## alpha-ThC2 [C2/c]
MS2 results
energy of formation: -0.2 eV per atom
experimental value: formation enthalpy -117.2 kJ/mol (monoclinic, 298 K)

## Cu$_2$Y [No. 74]
GGA-PBEsol results
energy of formation: -0.3 eV per atom

## Bi$_3$CsSe$_5$ [No. 62]
r2SCAN-L results
lattice constant a: 22.896 Å
lattice constant b: 4.188 Å
lattice constant c: 12.506 Å
experimental value: a = 22.74, b = 4.171, c = 12.472 Å (293 K, diffraction, on the paper's own axes)

## Bi7O5F11 [C2]
r²SCAN results
energy of formation: -2.2 eV per atom

## orthorhombic silver sulphate [No. 70]
vdW-DF2 results
energy of formation: -0.9 eV per atom
experimental value: formation enthalpy -715 kJ/mol (orthorhombic, 298 K)

## UO [Fm-3m]
r2SCAN0 results
theoretical band gap: 0.0 eV

## M-type hexaferrite PbFe$_{12}$O$_{19}$
revPBE results
energy of formation: -1.1 eV per atom

## A15 triniobium aluminide [No. 223]
r2SCAN-L results
spin moment of Nb: 0.00 μB

## gamma-CuBr [F-43m]
HSE results
volume: 24 Å³ per atom
experimental value: volume 23.09 Å³/atom (diffraction)

## B2 cobalt aluminide [No. 221]
HSE results
remark: in its own antiferromagnetic order
net moment: 0.0 μB per atom

## crednerite (CuMnO$_2$)
DFT-LDA results
elastic constant C33: 598 GPa
elastic constant C44: 45.7 GPa
elastic constant C66: 84.0 GPa

## cadmium tetraphosphide [No. 14]
GGA-PBE results
energy of formation: -0.1 eV per atom

## Bi$_2$Pb$_3$S$_6$ [No. 63]
GGA-PBEsol results
energy of formation: -0.5 eV per atom

## monoclinic magnesium tungsten oxide
GGA-PBEsol results
remark: the highest of several in any direction
LO phonon at Γ: 904 cm⁻¹

## MgIn2S4 [Imma]
HSE results
lattice constant a: 7.652 Å
lattice constant b: 7.566 Å
lattice constant c: 10.709 Å

## rutile magnesium fluoride [No. 136], with r2SCAN cell and atomic positions
DD-r2SCANH results
theoretical least direct gap: 13.74 eV
experimental value: band gap 12.4 eV (reflectance)